| crystal | symmetry | case | functional | remark | result | lab value |
|---|---|---|---|---|---|---|
| Ni2 S1 Te1 | Cm, monoclinic | - | GGA-PBEsol | - | electronic density of states near the Fermi level (within about 0.4 eV) 0.711 states/eV per atom | - |
| As5 Ga3 In2 | R3m, rhombohedral | - | GGA-PBEsol | - | formation enthalpy -0.24 eV per atom | - |
| Ag2 Cu1 Sn1 | P3m1, trigonal | P = 8 GPa | GGA-PBEsol | - | electronic density of states near the Fermi level (within about 0.4 eV) 0.325 states/eV per atom | - |
| Hf1 N3 Nb1 Zr1 | Imm2, orthorhombic | (001) plane strained biaxially by -0.8% | rev-vdW-DF2 | - | electronic density of states near the Fermi level (within about 0.2 eV) 0.298 states/eV per atom; strain-induced change in total energy 2.299 meV per atom; avg. in-plane stress (+ = tension) -4.319 GPa | - |
| zinc-blende GaAs | F4̄3m, cubic | - | HSE06@PBE | - | calculated E_gap 1.10 eV | band gap 1.43 eV (sphalerite, at Γ) |
| Co2 Ge1 Si1 | P2₁, monoclinic | ε_[001] = -1.5%, uniaxial | rSCAN | - | calculated E_gap 0.00 eV | - |
| Cu3Au-type AuAg₃ | - | - | rSCAN | - | mean atomic volume 17.3 Å^3/atom | - |
| InGaSb2 | P3m1 | - | PET-OMAD-S (machine-learned potential) | - | mean atomic volume 31.5 Å^3/atom | - |
| Hf1 Mo1 N2 | P6̄, hexagonal | - | WC | - | mean atomic volume 11.5 Å^3/atom | - |
| Al2 Ga1 N4 Sc1 | P4̄2m, tetragonal | - | r²SCAN | - | mean atomic volume 11.7 Å^3/atom | - |
| Ga3 In1 Se3 Te1 | P3m1, trigonal | ε_[112̄0] = +3%, uniaxial | B3LYP | doubtful: the step to a band edge, which was taken from another method's bands, may not hold here | calculated E_gap 0.48 eV | - |
| Pb1 Pd2 Y2 | P4/mbm, tetragonal | ε_[001] = +0.5%, uniaxial | r²SCAN | - | mean atomic volume 22.6 Å^3/atom | unstrained Pb1 Pd2 Y2 (P4/mbm): volume 21.95 Å³/atom (diffraction) |
| As2 Hg1 K4 | R3̄m, rhombohedral | - | revPBE | - | bulk modulus 18 GPa | - |
| CdGa₂O₄ spinel | - | ε = +2% along [110], all other strain components zero | HSE06@PBE | - | calculated minimum direct band gap 2.874 eV | unstrained CdGa2O4 (Fd-3m): band gap 3.5 eV (powder, diffuse reflectance) |
| HfNi6Ge3Si3 | P-6m2 | - | GGA-PBE | - | electronic density of states near the Fermi level (within about 0.4 eV) 0.554 states/eV per atom | - |
| Ba3HfZr2O9 | Cmmm | +0.5% biaxial strain in the (001) plane | GGA-PBE | - | maximum first-shell O–neighbour separation r_max 2.133 Å; out-of-plane strain normal to (001) -0.265 % | - |
| Ca1 N2 Zn2 | P3̄m1, trigonal | - | GGA-PBEsol | - | formation enthalpy -0.50 eV per atom | - |
| Ag1 F3 Li2 | Immm, orthorhombic | P = 4.5 GPa | GGA-PBEsol | - | a 2.843 Å; length of lattice vector b 4.586 Å; unit-cell parameter c 9.345 Å; ρ 4.872 g/cm³; mean nearest-neighbor separation 1.967 Å; mean distance between the silver site and the 6 closest atoms 2.367 Å | - |
| F1 H2 Y1 | P4/mmm, tetragonal | - | PET-MAD-S 1.6 (machine-learned potential) | - | modulus of rigidity (Hill average) 21.12 GPa; E_Hill 55.47 GPa; elastic tensor component C11 100.3 GPa; elastic tensor component C12 8.52 GPa; elastic tensor component C13 6.36 GPa; elastic tensor component C33 233.7 GPa | - |
| Bi2 Ge1 S2 Te2 | - | two-dimensional structure, both in-plane lattice constants changed by +1% | MACE-MPA-0 (machine-learned potential) | - | strain-induced change in total energy 1.204 meV per atom; average in-plane stress (tensile positive) 0.863 N/m | - |
| CaVAsO6 | Cm | +1% biaxial strain in the (001) plane, other dimensions held | r²SCAN | - | calculated E_gap 2.55 eV | - |
| marcasite-type OsP₂ | - | ε_[100] = -1%, uniaxial | DFT-LDA | - | calculated E_gap 0.78 eV | unstrained OsP2 (Pnnm): band gap 1.13 eV (powder, 298 K, diffuse reflectance) |
| O8 Si3 Sn1 | P3m1, trigonal | - | GGA-PBEsol | - | formation enthalpy -2.17 eV per atom | - |
| HfTaC2 | P4/mmm | - | r²SCAN | - | electronic density of states near the Fermi level (within about 0.2 eV) 0.252 states/eV per atom | - |